DFT results

Task: estimate the DFT-PBEsol result for tetragonal AlGaYN3 (I4mm).
Answer: volume 11 Å³ per atom

Q: What does DFT-r2SCAN give for monoclinic Sn3Cu2Ag10Sb (Pm) (uniaxial [010] strain of +1.6%)?
A: The volume is 18 Å³ per atom.

Q: What does HSEsol give for trigonal GeHg2SnO5 (P3m1)?
A: The calculated band gap is 0.0 eV.

Q: What does AM05 give for cubic BiNaCs2F6 (Fm-3m)?
A: The electron effective mass is 1.28 electron masses.

Q: What does PET-OMat-S (machine-learned potential) give for tetragonal NbTaNa2O6 (P4/mmm) (ε_biax = -3% in the (001) plane)?
A: The energy relative to the unstrained cell is 36.35 meV/atom and the mean in-plane stress, positive in tension is -16.35 GPa.

Task: estimate the DFT-r2SCAN result for hexagonal SnAl3IrMn3 (P-6m2) (ε_biax = -2.4% in the (0001) plane).
Answer: magnetic moment 1.2 μB per atom

Task: estimate the DFT-PBEsol result for monoclinic Sr4IBr7 (Cm) (same cell size and shape as Ca4IBr7) (remark: doubtful).
Answer: hole mass (harmonic mean over directions) 1.955 m_e

Task: estimate the DFT-PBEsol result for Cs2ZnBr4 (Pnma) (+1.5% uniaxial strain along [010]).
Answer: calculated band gap 4.0 eV

Task: estimate the WC result for cubic Al12Ta (Im-3).
Answer: density of states within about 0.4 eV of the Fermi level 0.460 states/eV per atom

Q: What does HSE06@PBE give for monoclinic SnGeSSe (P21/m) (ε_biax = -1.5% in the (001) plane)?
A: The calculated band gap is 0.7 eV.

Task: estimate the PBE0 result for BaMg2Bi2 (P-3m1) (-1.5% biaxial strain in the (0001) plane).
Answer: calculated smallest direct gap 1.661 eV

Task: estimate the DFT (LDA) result for VZn2Al (P4/mmm) (-2% biaxial strain in the (100) plane).
Answer: calculated band gap 0.0 eV

Q: What does PET-OMat-S (machine-learned potential) give for orthorhombic WNi (Pmm2)?
A: The shear modulus (Hill average) is 74.17 GPa, the Young's modulus (Hill average) is 202.0 GPa, the Poisson's ratio (Hill average) is 0.362, the longitudinal speed of sound in a polycrystal is 4.792 km/s, the transverse speed of sound in a polycrystal is 2.229 km/s and the elastic Debye temperature is 313.9 K.

Q: What does PBE+D3 give for an isolated sheet of CuMgCl4?
A: The largest spin moment on one atom is 0.618 μB.

Task: estimate the AM05 result for orthorhombic Mo3WNbTa3 (Cmm2) (ε_biax = -0.5% in the (001) plane).
Answer: volume 16 Å³ per atom

Q: What does PET-MAD-S 1.6 (machine-learned potential) give for LiSbSe2 (Cm)?
A: The lowest optical phonon at the zone centre (negative if imaginary) is -27.09 cm⁻¹.

Task: estimate the BLYP result for orthorhombic NiPdPtFe (Pmmm) (ε_biax = -3.6% in the (010) plane).
Answer: density of states within about 0.2 eV of the Fermi level 1.008 states/eV per atom, mean Fermi velocity 2.882 10⁵ m/s, spin polarisation near the Fermi level -56.48 % and largest spin moment on one atom 3.081 μB

Q: What does DFT-PBE give for GaAlO3 (R3c) (-3% uniaxial strain along [0001], other dimensions held)?
A: The mean distance to the nearest neighbour is 1.886 Å, the shortest distance from O to its first shell of neighbours is 1.877 Å and the longest distance from O to its first shell of neighbours is 2.104 Å.

Q: What does PET-OMat-S (machine-learned potential) give for orthorhombic Co5Fe3 (Pmm2) (remark: without LO-TO splitting)?
A: The highest zone-center phonon is 323 cm⁻¹.

Q: What does DFT-PBEsol give for CaAl2HfO6 (I-42m) (on the lattice of PbAl2HfO6)?
A: The mean distance to the nearest neighbour is 1.989 Å and the mean distance from the Ca site to its 20 nearest neighbours is 2.886 Å.

Q: What does DFT-PBEsol give for LuNi4P2 (P42/mnm) (-0.75% biaxial strain in the (100) plane)?
A: The lattice constant c is 3.518 Å, the density is 9.238 g/cm³, the mean distance to the nearest neighbour is 2.324 Å, the shortest distance from Lu to its first shell of neighbours is 2.747 Å, the longest distance from Lu to its first shell of neighbours is 3.128 Å and the strain normal to the (100) plane is 0.803 %.
Experiment gives unstrained LuNi4P2 (P42/mnm) a = 7.047, c = 3.583 Å (polycrystal, powder X-ray diffraction).

Task: estimate the r2SCAN0 result for Sc3InN4 (Cmmm).
Answer: calculated smallest direct gap 2.869 eV

Q: What does PET-MAD-S 1.6 (machine-learned potential) give for tetragonal HfZrSe4 (P-4m2) (0.5 GPa)?
A: The volume is 24 Å³ per atom.

Q: What does DFT (LDA) give for fcc Co?
A: The volume is 10 Å³ per atom.
When it is measured, the volume is 11.13 Å³/atom (diffraction).

Q: What does DFT-r2SCAN give for orthorhombic MoWO6 (Pmm2) (20 GPa)?
A: The calculated band gap is 0.6 eV.

Q: What does MACE-MPA-0 (machine-learned potential) give for monoclinic NiCoIr2Si4 (Pm) ([001], [010] shear strain component = +1.8%)?
A: The energy relative to the unstrained cell is 1.734 meV/atom and the shear stress is 2.308 GPa.

Task: estimate the PET-MAD-S 1.6 (machine-learned potential) result for CsTlF2 (P4/mmm).
Answer: formation energy -2.3 eV per atom

Q: What does DFT-PBEsol give for tetragonal ZrO2 (uniaxial [110] strain of +2%)?
A: The volume is 11 Å³ per atom.
When unstrained ZrO2 (P42/nmc) is measured, the volume is 11.13 Å³/atom (diffraction).

Q: What does DFT-HSE06 give for trigonal ScRhLi2O4 (P-3m1) (7.5 GPa)?
A: The calculated band gap is 3.0 eV.

Task: estimate the DFT-r2SCAN result for tetragonal RhO2 (P42/mnm) (remark: doubtful: it includes the strain energy of another functional's geometry).
Answer: formation energy -1.0 eV per atom
In experiments on it, the formation enthalpy is -245 kJ/mol (extrapolated from measurements at 850 to 1,050 K, at 298 K, from a solid-state electrochemical cell's emf).

Task: estimate the DFT-r2SCAN result for trigonal Ge5Si (P-3m1).
Answer: bulk modulus 76 GPa

Q: What does DFT-PBEsol give for rhombohedral GaSc2Y2N5 (R3m)?
A: The electron effective mass is 0.27 electron masses.